Calculated properties

Experiment gives GaN (P63mc) a volume of 11.52 Å³/atom (diffraction).
Q: What does Tersoff (force field) give for hexagonal GaN?
A: The atomic volume is 11 Å³/atom.

Task: estimate the PBE result for monoclinic Li₂CoRhO₄ (lithium cobalt rhodium oxide) (C2/m, no. 12) (biaxially strained by -1.5% in the (100) plane).
Answer: atomic volume 9 Å³/atom

Task: estimate the LDA result for Pb2GeSn (P3m1).
Answer: atomic volume 34 Å³/atom

Q: What does PBE+U give for orthorhombic SrFeGaO₄ (strontium iron gallium oxide) (Pnma, no. 62)?
A: The atomic volume is 12 Å³/atom.